Simulation summary

Compound & Symmetry & Case & experiment & Functional & Remark & Result \\
\hline
rhombohedral ordered In$_{0.5}$Ga$_{0.5}$Te & R$\bar{3}$m & - & - & SCAN & - & density of states within about 0.2 eV of the Fermi level 0.403 states/eV per atom; mean Fermi velocity 9.656 10⁵ m/s \\
FePdSn4 & I422 & - & - & GGA-PBE & - & magnetic moment 0.2 μB per atom \\
CuAlCl4 & P-42c & - & a = 5.441, c = 10.113 Å (single crystal, single-crystal X-ray diffraction) & r2SCAN meta-GGA & - & lattice constant a 5.404 Å; lattice constant c 10.02 Å \\
MoSTe & P3m1 & sheet, 3 layers & - & PBE+D3(BJ) & doubtful & work function 3.6 eV \\
(100) monoclinic FeCo$_4$ surface & C2/m & 3.6 Å thin film & - & GGA-PBEsol & - & surface energy 2.9 J/m² \\
cubic Ba$_2$NbRuO$_6$ & Fm$\bar{3}$m & - & - & r2SCAN meta-GGA & - & largest spin moment on one atom 0.639 μB \\
tetragonal LaGe$_2$NbO$_8$ & I$\bar{4}$m2 & - & - & DFT-LDA & - & shear modulus (Hill average) 65.41 GPa; Young's modulus (Hill average) 175.9 GPa; elastic constant C11 332.8 GPa; elastic constant C12 64.17 GPa; elastic constant C13 127.5 GPa; elastic constant C33 420.9 GPa \\
Pb2SSe & R-3m & neutral H interstitial, under +1.5% of biaxial strain in the (0001) plane ({111} on the underlying cubic axes), 28-atom cell & undoped PbS0.5Se0.5 (alloy, Fm-3m): band gap = 0.33 eV (300 K) & PW91 & - & theoretical widest gap near the Fermi level 0.222 eV; theoretical gap between filled and empty levels 0.000 eV \\